Simulation summary

compound, symmetry, system, method, remark, highest zone-center phonon [cm⁻¹], expt.
Lu2ScAlO6, C2/m, +1.5% uniaxial strain along [010], r2SCAN, without LO-TO splitting, 724, -
InLi2Ce, P4/mmm, -, PBEsol, without LO-TO splitting, 347, -
wurtzite cadmium oxide, P63mc, -1% strain applied along the [11-20] axis, AM05, without LO-TO splitting, 436, "unstrained CdO (rocksalt, Fm-3m): highest zone-centre phonon = 262 cm⁻¹ (infrared measurements)"
Ni2Rh5Mn, I4/mmm, -, PET-OMat-S (machine-learned potential), without LO-TO splitting, 243, -
CrNaRb2I6, P-3m1, -, SevenNet-l3i5 (machine-learned potential), without LO-TO splitting, 212, -
CuLaCaSSe2, Cmcm, -, PET-MAD-S 1.6 (machine-learned potential), without LO-TO splitting, 263, -
Au2InSb2, P63/mmc, -, PET-OMAD-S (machine-learned potential), without LO-TO splitting, 150, -
NiPd2Fe, P4/mmm, -, r2SCAN, without LO-TO splitting, 235, -
TlHgCuTe3, Cm, -, MACE-MPA-0 (machine-learned potential), without LO-TO splitting, 154, -
AlZn2Co3, I4/mmm, -, PET-OMat-S (machine-learned potential), without LO-TO splitting, 335, -
Ti2N2BrI, Pmm2, -, rev-vdW-DF2, without LO-TO splitting, 624, -
Nb9Ti, P4/mmm, -, GFN1-xTB (tight binding), without LO-TO splitting, 210, -